Calculated properties

Hf2 Pd1 in I4/mmm, No. 139 by r²SCAN -> atomic volume 19.3 Å^3/atom [experimental value: volume = 19.48 Å³/atom (diffraction)]
lithium metaaluminate in Fd3̄m, No. 227 by r²SCAN -> volumetric mass density 3.47 g/cm³, E_hull (compound itself excluded from the hull) 8 meV atom⁻¹, cohesive energy (E_coh) 5.67 eV/atom [experimental value: LiAlO2 (γ, P41212): density = 2.55 g/cm³]
Ac2 Ge1 Pt1 in Amm2, No. 38, (111) slab by r²SCAN -> surface formation energy 0.79 J m⁻²
BaZnBr4 in P212121 by r2SCAN+rVV10 -> atomic volume 33.3 Å^3/atom
La2 O6 Pt1 Zn1 in R3̄, No. 148 by r²SCAN -> net magnetic moment μ 0.00 μB/atom
0.95 µm of AlGa3As4, doped to 1e15 cm⁻³ by VASP (mBJ) -> breakdown voltage 35.9 V, electron drift velocity at the breakdown field 0.491 10⁷ cm/s, E-field for a hole avalanche coefficient βp of 10⁴ cm⁻¹ 0.391 MV/cm
LiNbO2 in P63/mmc by r²SCAN -> heat of formation -2.61 eV/atom
Cu2 La2 Pb1 in P4/mbm, No. 127 by r²SCAN -> net magnetic moment μ 0.00 μB/atom
Rb4TiO4 in P-1 by r²SCAN -> volumetric mass density 3.91 g/cm³, E_hull (compound itself excluded from the hull) -46 meV atom⁻¹, cohesive energy (E_coh) 4.33 eV/atom
GaAs, doped with 10^17.9 cm⁻³ Ge, grown at 1000 °C with anion share 0 by HSE (33% exact exchange) defect energies in mass action (remark: in holes, at the solubility limit) -> log10 of the doping limit in cm⁻³ 19.82
P3 Rb1 Si3 in Cmc2₁, No. 36, (010) slab by r2SCAN+rVV10 -> ionization potential (IP) 3.36 eV
tantalum oxide trifluoride in Immm, No. 71, spin polarization neglected by r2SCAN+rVV10 -> atomic volume 12.6 Å^3/atom
ordered Mg₀.₇₅Zn₀.₂₅O in I4/mmm, No. 139, ion: H, by: interstitial by the learned potential PET-MAD (on structures that it relaxed and DFT didn't) -> H interstitial migration barrier (MLIP) 0.45 eV, ML-potential 3D percolation barrier for interstitial H migration 0.60 eV
Al3 Ho1 in Pm3̄m, No. 221 by r²SCAN -> heat of formation -0.45 eV/atom
Si: the Si(001) surface with 1 C, 2 Cl and 1 Si added, structure 72e4f4 by our DFT code (PBEsol) -> ΔE vs. initial structure -2.32 eV
trisodium dithiophosphate in Fmm2, No. 42 by r²SCAN -> calculated electronic band gap 3.93 eV